Computed values

Calculations on the lithium platinum phosphide Li2PtP in #160 with GGA-PBEsol yield a line resistivity at 8 nm linewidth and 300 K (square cross-section) of 20.4 μΩ cm.
Calculations on the palladium gold thallium selenide Pd3AuTl2Se in #139 with r²SCAN yield a minimum eigenvalue of the electron-phonon resistivity tensor ρe-ph at 300 K of 57.65 μΩ cm.
Calculations on the osmium germanide Os3Ge7 in #229 with GGA-PBEsol yield a PBEsol orientation-averaged coefficient of linear thermal expansion α at 300 K in the full quasiharmonic approximation of 8.5 ppm/K, a PBEsol thermal expansion mode cancellation ratio −α_neg/α_pos at 300 K of 0.0 % and a mismatch of mean αL(300–1000 K) with 8 × 10⁻⁶ K⁻¹ (DFT-PBEsol) of 0.5 ppm/K.
With HSE, we obtain for anhydrite III (calcium sulfate) in #180 a calculated min. direct gap of 7.60 eV.
Calculations on the barium iridium hydride Ba2IrH4 in #139 with phonons alone in r2SCAN, at 300 K yield an electronic mean free path ℓ at T = 300 K calculated with r²SCAN of 17.4 nm.
With HSE, we obtain for CaHg2B6O12 in #2 a calculated VBM–CBM gap of 5.00 eV.
Calculations on Pd2ICl3 in #1 (temperature: 300, bands: hse06, carriers: holes, doping: 19) with AMSET (r2SCAN's bands fitted to HSE06's, with spin-orbit coupling) yield an inverse hole lifetime due to polar phonons in the impurity-free crystal at 300 K of 23.9 per ps and an AMSET thermopower at 300 K for 10¹⁹ cm⁻³ hole doping of 367 uV/K.
Calculations on the tantalum nitride Ta4N5 in #87 with r²SCAN yield a −ε1/ε2 at 633 nm of 0.05 and a reflectance R at λ = 633 nm of 68 %.
With r²SCAN, we obtain for KB4N4Cl in #156 a volumetric mass density of 1.85 g cm⁻³, a signed distance to the hull of all other phases (positive above) of 56 meV per atom and an E_coh per atom of 6.10 eV/atom.
Calculations on LiRhH2 in R-3m with r²SCAN yield a phonon-limited resistivity at 300 K along the most conductive direction (r2SCAN) of 11.79 μΩ cm.
With r²SCAN, we obtain for Al2VO4(PO4) in #38 an ε∞ of 3.36, a lowest optical phonon frequency at Γ of 206 cm^-1 and a highest zone-centre phonon wavenumber with the longitudinal-optical (LO) correction of 1189 cm^-1.
Calculations on HgSnBiSb in P-3m1 with r²SCAN yield a V/N of 35.1 Å3/atom.
Calculations on the calcium titanium nitride CaTi2N3 in #164 with GGA-PBEsol yield a minimum eigenvalue of the electron-phonon resistivity tensor ρe-ph at 300 K of 42.74 μΩ cm, a ratio of the largest to the smallest principal resistivity of 1.92, a resistivity due to phonon scattering at 77 K, calculated with Ziman's formula of 3.86 μΩ cm, a temperature coefficient of the phonon-limited resistivity at 300 K of 0.44 % per K, a Drude transport lifetime τtr at T = 300 K of 6.0 fs and a DFT-PBEsol intraband plasma frequency of 4.01 eV.
Calculations on SrNi2P2 in I4/mmm with r²SCAN yield a Drude plasma frequency calculated with r2SCAN of 4.93 eV, a r2SCAN resistivity of a square wire of width 8 nm at 300 K of 32.4 μΩ cm, a phonon-limited resistivity at 77 K from the Ziman formula (r2SCAN) of 4.82 μΩ cm, a temperature coefficient of resistivity (TCR) due to electron-phonon scattering at 300 K, calculated with r2SCAN of 0.37 % per K, a Drude transport lifetime τtr at T = 300 K of 6.7 fs and a r2SCAN electrical resistivity anisotropy ratio (max/min) of 2.63.
With a calculation of effective masses (r2SCAN on HSE06's structure, without spin-orbit coupling), we obtain for the yttrium copper telluride YCuTe2 in #186 an avg. mh* of 0.548 m_0, an electron density-of-states effective mass of 1.872 m_0, a m*e along the lightest axis of 0.50 m_0, an effective electron mass mn* in the direction of largest mass of 1.06 m_0, a vertical energy gap from the conduction band edge to the next band up of 0.13 eV and a density of states effective mass of holes mdh of 1.103 m_0.
Calculations on the calcium gallium silicide Ca4Ga3Si5 in #25 with r²SCAN yield a V/N of 21.1 Å3/atom.
With GGA-PBEsol, we obtain for the lead zinc sulfide Pb3Zn17S17 in #156 a V/N of 20.4 Å3/atom.
Calculations on the magnesium gallium nitride MgGa4N4 in #166 with a calculation of effective masses (r2SCAN on HSE06's structure, without spin-orbit coupling) yield a hole effective mass in the lightest direction of 1.63 m_0, a maximum eigenvalue of the hole effective-mass tensor of 3.98 m_0, a splitting between the top two valence bands at the VBM of 2.83 eV, a minimum interband spacing to the next-higher band over near-edge electron states of 1.43 eV and a minimum energy spacing between the highest and second-highest valence bands near the band edge of 2.54 eV.
With r2SCAN+rVV10, we obtain for potassium tetrabromozincate in #4 a lowest optical phonon frequency at Γ of 34 cm^-1, a highest zone-centre phonon wavenumber with the longitudinal-optical (LO) correction of 240 cm^-1 and an average frequency of the IR-active modes of 54 cm^-1.
Calculations on LiGe2N3 in #36 with r2SCAN, of the electrons alone yield an optical refractive index of 2.195 and an optical anisotropy Δn of 0.062.
Calculations on CaLu3Pd4 intermetallic in #229 with r²SCAN yield a hyperbolic bandwidth of 0.00 eV, a CIE 1976 a,b chroma of 23, a L* value of 81, an a* of 6, a CIELAB yellow-blue coordinate b* of 22 and a minimum plasma energy over polarizations of 6.28 eV.
Calculations on the sodium calcium oxide Na2Ca5O5 in #139 with r²SCAN yield a net magnetization of 0.00 Bohr magnetons per atom.
With r2SCAN+rVV10, we obtain for K2AuH2 in I4/mmm a net magnetization of 0.00 Bohr magnetons per atom.
With r2SCAN+D4, we obtain for metaboric acid in #36 a V/N of 6.3 Å3/atom. Experiment gives HBO2 (P21/c) a volume of 8.88 Å³/atom (diffraction).
With HSE06, of the electrons alone, at long wavelengths, we obtain for Na2Pd(CN)4 in #82 an optical anisotropy Δn of 0.206 and an optical refractive index of 1.502.
Calculations on K2TeI4 in #123 with r²SCAN yield a V/N of 45.8 Å3/atom.
Calculations on the rubidium platinum selenide RbPt2Se3 in #166 with r2SCAN+rVV10 yield a V/N of 26.2 Å3/atom.
Calculations on ThHg3 intermetallic in #225 with r²SCAN yield a volumetric mass density of 14.06 g cm⁻³, an E_coh per atom of 2.09 eV/atom and a density of states at the Fermi level of 0.425 per eV per atom. In the lab, ThHg3 (Ni3Sn type, P63/mmc) shows a density of 14.39 g/cm³ (calculated from X-ray lattice parameters).
With r2SCAN+D4, averaged at 300 K, we obtain for Mo2TeS3 in #156 an avg. mh* of 1.25 m_0.
With r2SCAN+rVV10, we obtain for Pb2InS2I in #156 a formation energy from the elements of -0.58 eV/atom.
With r2SCAN+rVV10, we obtain for RbInSi2S6 in #140 a calculated VBM–CBM gap of 3.28 eV.
Calculations on LiHg3 in P63/mmc with linear response in PBEsol yield an electron-phonon mass enhancement parameter λ of 0.72.